First-principles data

DFT (r2SCAN) run on AlScZr (space group P3m1), 2 + 2 superlattice finished: energy of formation = -0.37 eV/atom
DFT-LDA run on CuPd₂Hf (space group P4/mmm) (remark: doubtful: it includes the strain energy of another functional's geometry) finished: energy of formation = -0.50 eV/atom
hybrid DFT (HSE06) run on Au₂TiSc (space group Pmm2), 1 + 1 superlattice finished: Poisson's ratio (Hill average) = 0.399, longitudinal speed of sound in a polycrystal = 3.716 km/s, transverse speed of sound in a polycrystal = 1.523 km/s, elastic Debye temperature = 195.2 K
DFT (PBEsol) run on BiSc₃Se₂ (space group Immm) finished: volume = 21.9 Å³/atom
RPA@r2SCAN run on AlCu₂B₂ (space group Cmmm) finished: energy of formation = 0.20 eV/atom
HISS run on Ga₂CoIr₂FeMn₂ (space group P4̄m2) finished: net moment = 1.60 μB/atom
hybrid DFT (HSE06) run on lead(II) oxide (PbO) (space group Pmn2₁) (remark: doubtful) finished: mean electron mass = 0.30 m_e
DFT (r2SCAN) run on PdVTa (space group P4mm), 1 + 1 superlattice finished: density of states within about 0.4 eV of the Fermi level = 0.887 states/eV per atom
DFT (r2SCAN) run on TaNbV2Cr2 (space group Imm2), 1 + 1 superlattice finished: density of states within about 0.4 eV of the Fermi level = 0.532 states/eV per atom
DFT (PBEsol) run on AgCuPd₄Fe₂ (space group P4/mmm), 2 + 2 superlattice finished: density = 10.70 g/cm³, mean distance to the nearest neighbour = 2.621 Å, lattice constant a = 2.751 Å, lattice constant c = 29.07 Å, mean distance from Cu to its 12 nearest neighbours = 2.661 Å, mean distance from Ag to its 12 nearest neighbours = 2.808 Å
SCAN run on AuTi₃ (space group P4/mmm) (remark: doubtful: it includes the strain energy of another functional's geometry) finished: energy of formation = -0.35 eV/atom
MS-B86bl run on FeZr₂ (space group I4/mmm) finished: net moment = 0.32 μB/atom
DFT (PBEsol) run on sodium germanate (Na₂GeO₃) (space group Cmc2₁) finished: mean electron mass = 0.42 m_e
PET-OMat-S (machine-learned potential) run on PbPt₄Y₂Ge (space group P3̄m1), 1 + 1 superlattice finished: bulk modulus = 117 GPa
MACE-MPA-0 (machine-learned potential) run on CuCo₄Fe₃ (space group P4/mmm) finished: volume = 11.7 Å³/atom
PET-OMat-S (machine-learned potential) run on SnNb₂SiAs₂ (space group P4̄m2), 1 + 1 superlattice finished: energy of formation = -0.31 eV/atom
PET-OMat-S (machine-learned potential) run on Ir₂Nb₂SiGe (space group P6̄m2) finished: shear modulus (Hill average) = 102.3 GPa, Young's modulus (Hill average) = 267.2 GPa, elastic constant C11 = 404.5 GPa, elastic constant C12 = 235.4 GPa, elastic constant C13 = 102.7 GPa, elastic constant C33 = 395.6 GPa
SCAN run on InHfN₂ (space group P4/mmm), 1 + 1 superlattice finished: volume = 12.2 Å³/atom
DFT (r2SCAN) run on Ag₂LuYTe₄ (space group P3̄m1), 2 + 2 superlattice finished: volume = 28.5 Å³/atom
hybrid DFT (HSE06) run on wurtzite magnesium selenide finished: calculated band gap = 3.64 eV; vs lab value: MgSe (zinc blende, F-43m): band gap = 4.05 eV (300 K)
DFT (PBEsol) run on 3R-cuprous aluminate finished: median energy of the optical transitions = 4.480 eV
DFT (PBEsol) run on Au5Sn (space group R32) finished: volume = 17.9 Å³/atom; vs lab value: volume = 17.88 Å³/atom (diffraction)
DFT (r2SCAN) run on PtMg₂Ba (space group Cmcm) (remark: doubtful: it includes the strain energy of another functional's geometry) finished: energy of formation = -0.62 eV/atom
PET-MAD-S 1.6 (machine-learned potential) run on Hf₃Zr₃GeBi₂ (space group P3), 2 + 2 superlattice finished: volume = 22.5 Å³/atom
PBE0 run on Ir₄Ta₂ScYSb₄ (space group Pm), 1 + 1 superlattice finished: calculated band gap = 2.10 eV
DFT (PBEsol) run on In₂ZnCu₄Mn (space group P4/mmm) finished: net moment = 0.43 μB/atom
DFT (PBEsol) run on GaHg₂CuS₄ (space group I4̄2m) finished: volume = 21.9 Å³/atom
PET-OMat-S (machine-learned potential) run on Ni6SnSb (space group Fm-3m), 1 + 1 superlattice finished: volume = 12.9 Å³/atom
PET-MAD-S 1.6 (machine-learned potential) run on Pb₂Sn₂SSeTe₂ (space group R3̄m), 4 + 4 superlattice finished: bulk modulus = 44 GPa
MACE-MPA-0 (machine-learned potential) run on Ni2Pd2Au (space group Pmmn), 2 + 2 superlattice finished: bulk modulus = 155 GPa
r2SCAN+D3(BJ) run on Te₂As₂S, two-dimensional crystal, two layers, turned 180°, Te over S finished: binding energy of the two layers = 0.345 J/m²
WC run on NiCoLa₂ (space group P6̄m2), 4 + 4 superlattice finished: density of states within about 0.4 eV of the Fermi level = 0.904 states/eV per atom, spin polarisation near the Fermi level = -9.57 %, largest spin moment on one atom = 0.628 μB